DFT results

When a 2D sheet of bismuth selenide Bi2Se3 is calculated with PET-MAD-S 1.6 (machine-learned potential), the lowest ω_opt(Γ) (< 0 if imaginary) is 35.41 cm^-1.
When triclinic In5BP2As4 (space group P1) is calculated with PET-OMAD-S+D3(BJ) (machine-learned potential), the lowest ω_opt(Γ) (< 0 if imaginary) is 35.43 cm^-1.
When rhombohedral InAlPAs (space group R3m) (on the lattice of InGaPAs) is calculated with PBEsol, the lowest ω_opt(Γ) (< 0 if imaginary) is 66.25 cm^-1.
When tetragonal manganese iridium platinum nitride Mn6IrPtN2 (space group P4/mmm) is calculated with PET-OMat-S (machine-learned potential), the lowest ω_opt(Γ) (< 0 if imaginary) is 72.27 cm^-1.
When anti-CdI2-type Ta2C (-1.2% biaxial strain in the (0001) plane) is calculated with LDA, the lowest ω_opt(Γ) (< 0 if imaginary) is 132.1 cm^-1.
When AlGaF6 (space group R-3) (+2.25% biaxial strain in the (0001) plane, other dimensions held) is calculated with PBE, the lowest ω_opt(Γ) (< 0 if imaginary) is 73.68 cm^-1, the mean high-frequency relative permittivity is 2.068, the static refractive index n(0) averaged over directions is 1.438 and the optical anisotropy Δn (n_e − n_o) is 0.001.
We ran r2SCAN on rhombohedral potassium bismuth telluride KBiTe2 (space group R-3m) (+1.6% biaxial strain in the (0001) plane) and found that its lowest ω_opt(Γ) (< 0 if imaginary) is 53.71 cm^-1, its mean high-frequency relative permittivity is 10.23 and its static refractive index n(0) averaged over directions is 3.199.
We ran PET-OMat-S (machine-learned potential) on PbSnSeTe (space group R3m) (-1.2% biaxial strain in the (0001) plane) and found that its lowest ω_opt(Γ) (< 0 if imaginary) is 43.56 cm^-1.
When wurtzite InSb (space group P63mc) is calculated with LDA, the lowest ω_opt(Γ) (< 0 if imaginary) is 29.23 cm^-1.
We ran MACE-MPA-0 (machine-learned potential) on tetragonal calcium strontium niobium oxide CaSrNb2O6 (space group P4/mmm) and found that its lowest ω_opt(Γ) (< 0 if imaginary) is -157.7 cm^-1.
When HfMoN2 (space group P-3m1) is calculated with PET-OMat-S (machine-learned potential), the lowest ω_opt(Γ) (< 0 if imaginary) is 134.6 cm^-1.
When rhombohedral scandium oxide Sc2O3 (space group R-3c) is calculated with PET-OMAD-S (machine-learned potential), the lowest ω_opt(Γ) (< 0 if imaginary) is 200.3 cm^-1.
When tetragonal In2SbAs (space group P-4m2) (-1.5% uniaxial strain along [001]) is calculated with PBE (remark: doubtful: the k-mesh, or the interpolation on it, may be too coarse), the lowest ω_opt(Γ) (< 0 if imaginary) is 34.85 cm^-1.
Measurements on unstrained C (Fd-3m) find a refractive index of 2.4173 (at 589.3 nm). Measurements on unstrained C (diamond, Fd-3m) find an electronic permittivity of 5.5. Measurements on unstrained C (graphite, P63/mmc) find a size of the birefringence of 0.5 (single crystal). When diamond (C) (-0.5% biaxial strain in the (001) plane) is calculated with PBE+D4, the lowest ω_opt(Γ) (< 0 if imaginary) is 1314 cm^-1, the mean high-frequency relative permittivity is 5.819, the static refractive index n(0) averaged over directions is 2.412 and the optical anisotropy Δn (n_e − n_o) is 0.015.
In experiments on unstrained AlAs (zincblende, F-43m), the electronic permittivity is 8.16. We ran PBE+D3(BJ) on zinc-blende AlAs (space group F-43m) (+1.5% uniaxial strain along [001]) and found that its lowest ω_opt(Γ) (< 0 if imaginary) is 356.3 cm^-1 and its mean high-frequency relative permittivity is 9.363.
When zinc blende GaAs (space group F-43m) (+1% biaxial strain in the (001) plane) is calculated with bond-order (force field), the lowest ω_opt(Γ) (< 0 if imaginary) is 301.1 cm^-1.